Calculated properties

r2SCAN meta-GGA gives KSr15MgAl7Nb8O48 [R3m] a formation energy of -3.2 eV/atom.
rev-vdW-DF2 predicts that monoclinic BaThS$_{4}$ [No. 4] has a density of 5.67 g/cm³ and an energy above competing phases of 14 meV/atom.
r2SCAN meta-GGA predicts that HfNiPb [F-43m] has a volume of 19 Å³/atom.
HSE06 hybrid DFT predicts that RbAu [F-43m] has a calculated band gap of 3.4 eV.
r2SCAN meta-GGA predicts that monoclinic Na$_{8}$Ta$_{9}$N$_{18}$ [No. 12] has a formation energy of -1.1 eV/atom.
r²SCAN+rVV10 predicts that monoclinic Mg$_{2}$ZrTe$_{4}$ [No. 10] has a calculated band gap of 0.3 eV.
r2SCAN meta-GGA gives the (001) surface of Ti2MnAl [Pmma] (slab: large) an adsorption energy of Cl by r2SCAN of -2.04 eV, an adsorption energy of OH by r2SCAN of -1.95 eV and an adsorption energy of Cl less that of OH by r2SCAN of -0.09 eV.
DFT (PBEsol) gives Co16Al14SiB [Cm] a density of 6.45 g/cm³, an energy above competing phases of 48 meV/atom and a states at Fermi level of 0.58 per eV per atom.
HSE06 hybrid DFT gives InGaAl2O6 [C2/c] a net magnetic moment of 0.0 μB/atom.
DFT (PBEsol) gives NaCo₃O₆ [C2/m] a calculated band gap of 0.0 eV.
r2SCAN meta-GGA gives rhombohedral La$_{2}$CuAlO$_{6}$ [No. 148] a density of 6.82 g/cm³, an energy above competing phases of 51 meV/atom and a cohesive energy of 6.13 eV/atom.
r2SCAN meta-GGA gives the (100) face of orthorhombic NiInSn$_{2}$ [No. 64] (slab: large) an adsorption energy of COOH by r2SCAN of -0.19 eV.
HSE06 hybrid DFT gives monoclinic OsIrSiP$_{7}$ [No. 7] a bulk modulus in HSE06 of 176 GPa, a shear modulus in HSE06 of 120 GPa and a Young's modulus in HSE06 of 294 GPa.
r2SCAN meta-GGA gives Nb4Si3P5 [P-42m] a density of 5.59 g/cm³, an energy above competing phases of 53 meV/atom, a cohesive energy of 5.43 eV/atom and a states at Fermi level of 0.21 per eV per atom.
r2SCAN meta-GGA gives cubic Mo$_{3}$Co$_{2}$AsN [No. 227] a net magnetic moment of 0.3 μB/atom.
PBEsol, on the structure from r²SCAN, of the electrons alone, at long wavelengths gives monoclinic Ca$_{2}$GdTaO$_{6}$ [No. 14] a birefringence of 0.037 and a refractive index of 2.145.
r2SCAN meta-GGA gives Al3VO6 [R3] a largest atomic moment of 1.51 μB, a magnetisation of 0.00 T and a lead of parallel spins over the best other order of -3 meV per magnetic atom.
r2SCAN meta-GGA gives β-SO$_{3}$ a volume of 14 Å³/atom. Measurements on SO3 (P21/c) find a volume of 13.78 Å³/atom (diffraction).
r2SCAN meta-GGA gives tetragonal Tl$_{4}$ZrS$_{4}$ [No. 114] a formation energy of -0.9 eV/atom.
HSE06 hybrid DFT predicts that CeTbSe3 [Fddd] (remark: 4f levels left out) has a calculated band gap of 2.2 eV.
HSE06 hybrid DFT gives rhombohedral KSbS$_{2}$ [No. 148] a calculated least direct gap of 3.19 eV and a density of 2.96 g/cm³. Measurements on KSbS2 (C2/c) find a band gap of 1.67 eV (polycrystal, 300 K, database entry flagged as not calculated). Measurements on KSbS2 (monoclinic, C2/c) find a density of 3.26 g/cm³ (X-ray density).
r2SCAN meta-GGA predicts that hexagonal TiB$_{3}$O$_{6}$ [No. 185] has a calculated band gap of 0.6 eV.
HSE06 hybrid DFT predicts that Ge7SbO15F [P1] has a volume of 17 Å³/atom.
r2SCAN meta-GGA predicts that orthorhombic HfGaSn [No. 63] (spin-restricted) has a calculated band gap of 0.0 eV.